PBEsol gives Cs2TcF6 (P-3m1) a cell volume per atom of 18.3 A^3/atom. Experiment gives it a volume of 18.66 Å³/atom (200 K, diffraction).
r2SCAN-L predicts that TaRhCu4 (F-43m) has a cell volume per atom of 12.8 A^3/atom.